Computed values

[GGA-PBEsol] Ba2FeWO6 (space group Fm-3m): N(E) within ~0.2 eV of E_F = 0.234 states/eV per atom, spin polarization ratio near the Fermi energy = -100 %, max. atomic spin moment m_s = 3.652 Bohr magnetons; vs experiment: Ba2FeWO6 (I4/m): ordered moment = 3.49 μB (for Fe, 10 K, neutron powder diffraction)
[r²SCAN] Sn2Ag2Ni3Co (space group Pm): magnetic moment = 0.29 μ_B/atom
[GGA-PBEsol] RuFe3C4 (space group R3): volume = 8.8 Å3/atom
[MACE-MPA-0 (machine-learned potential)] Mg2H2GeO5 (space group Imm2): compression modulus = 59 GPa
[GGA-PBE] indium(I) bromide (space group Pm-3m): computed E_g = 1.05 eV; vs experiment: InBr (Cmcm): band gap = 2.13 eV (single crystal, 2 K, wavelength-modulated absorption)
[GGA-PBE] HZO (space group P21/c), (001)-plane biaxial strain: -3%: computed direct band gap = 3.714 eV
[GGA-PBEsol] Mg2GeO2S2 (space group Cm), (001)-plane biaxial strain: -1.2%: hole effective mass (harmonic mean over directions) = 0.547 m0, total energy per atom referenced to zero strain = 2.323 meV/atom, mean biaxial stress (tension positive) = -1.913 GPa
[PBE+D3(BJ)] HfF2I2 (space group Cmmm), P = 0.5 GPa: computed E_g = 1.39 eV
[GGA-PBEsol] Sc4O3Se3 (space group P2/m): computed E_g = 0.26 eV
[PET-MAD-S 1.6 (machine-learned potential)] Mo2WZrN4 (space group P2/m): E_form = -0.74 eV/atom
[GGA-PBEsol] 2H-SiGe: VRH shear modulus G = 56.08 GPa, Young's modulus (Voigt–Reuss–Hill average) = 137.0 GPa, ΔE relative to Pmma = 20.80 meV/atom, ν_VRH = 0.221, Vickers hardness (empirical model) = 8.468 GPa
[PBEsol+U] CrLiAsBr (space group P3m1), lattice fixed to that of LiCrAsI: magnetic moment = 0.75 μ_B/atom